{"formula": "tetragonal Th-Cu-Pb compound ThCu₂Pb₂", "sg": "P4/nmm", "xc": "optB88-vdW", "calculated bandgap energy [eV]": 0.0}
{"formula": "4H-Ge", "case": "biaxially strained by -4.5% in the (0001) plane, cell otherwise fixed", "xc": "PET-OMAD-S (machine-learned potential)", "strain-induced change in total energy [meV per atom]": 52.11, "average in-plane stress (σxx + σyy)/2 (tensile > 0) [GPa]": -8.992}
{"formula": "monoclinic ordered Sn₀.₅Ge₀.₅Se₀.₅Te₀.₅", "sg": "Pm", "xc": "HSE06@PBE", "calculated lowest direct band-gap energy E_dir [eV]": 0.984}
{"formula": "Sc2Ru3Cu3C2", "sg": "P-4m2", "xc": "DFT-PBE", "formation energy [eV atom⁻¹]": -0.1}
{"formula": "orthorhombic ordered Cd₀.₈Hg₀.₂S", "sg": "Imm2", "case": "ε_biax = +3% in the (001) plane", "xc": "DFT-PBEsol", "electron band mass [mₑ]": 0.08}
{"formula": "monoclinic manganese tin tantalum oxide MnSnTa₂O₈", "sg": "C2/m", "case": "spin-polarized, FM", "xc": "vdW-DF-cx", "formation energy [eV atom⁻¹]": -2.3}
{"formula": "MnPtNi6", "sg": "P4/mmm", "case": "at 5 GPa", "xc": "DFT-PBE", "V/N [Å^3/atom]": 12}
{"formula": "trigonal GeBi₃SbSe₇", "sg": "P3m1", "xc": "PBE0@PBE", "remark": "doubtful: the step to a band edge, which was taken from another method's bands, may not hold here", "calculated lowest direct band-gap energy E_dir [eV]": 0.870}
{"formula": "PbSiS4", "sg": "P-4m2", "xc": "HSEsol", "calculated lowest direct band-gap energy E_dir [eV]": 1.611}
{"formula": "monoclinic ordered HfSn₀.₅Ge₀.₅O₄", "sg": "P2/m", "xc": "DFT-PBEsol", "K0 [GPa]": 217}
{"formula": "rhombohedral Pt-Ga-Sn compound Pt₂Ga₃Sn", "sg": "R3m", "xc": "PET-MAD-S 1.6 (machine-learned potential)", "Hill-averaged shear modulus GH [GPa]": 16.91, "modulus of elasticity (Hill average) [GPa]": 48.07, "elastic stiffness constant C11 [GPa]": 127.7, "elastic stiffness constant C12 [GPa]": 91.59, "elastic stiffness constant C13 [GPa]": 90.60, "elastic stiffness constant C33 [GPa]": 117.8}
{"formula": "Au2Ag2In", "sg": "P3m1", "xc": "DFT-PBEsol", "DOS within ~0.2 eV of EF [states/eV per atom]": 0.292}
{"formula": "trigonal ordered MoVS₂.₅Se₁.₅", "sg": "P3m1", "case": "+1.6% [1-100] uniaxial strain, lateral dimensions fixed", "xc": "PBE+D3(BJ)", "DOS within ~0.4 eV of EF [states/eV per atom]": 0.269, "spin polarisation near the Fermi level [%]": -19.73, "largest local spin magnetic moment μ_spin [μB]": 0.792, "strain-induced change in total energy [meV per atom]": 2.533, "stress along the uniaxial loading direction (positive for tension) [GPa]": 2.915}
{"formula": "WSeTe", "case": "two-dimensional crystal, isotropic in-plane strain of +4.8%", "xc": "rev-vdW-DF2", "strain-induced change in total energy [meV per atom]": 55.71, "mean in-plane 2D stress (positive = tensile) [N/m]": 4.991}
{"formula": "vanadium rhenium sulfide VReS₄", "case": "two-dimensional crystal, keeping the MoReS₄ lattice", "xc": "DFT-PBE", "electron affinity (EA) [eV]": 4.7}
{"formula": "cubic WO₃", "case": "ε_biax = +1.6% in the (111) plane", "xc": "DFT-PBEsol", "lattice parameter a [Å]": 3.825, "density [g/cm^3]": 6.886, "average nearest-neighbor distance [Å]": 1.912, "shortest center-to-vertex distance in the W coordination polyhedron [Å]": 1.912, "maximum first-shell bond length around tungsten [Å]": 1.912, "perpendicular strain ε⊥ along the (111) normal [%]": -1.900, "observed": "unstrained WO3 (P21/c): density 7.27 g/cm³; unstrained WO3 (Pm-3m): a = 3.772 Å (powder)"}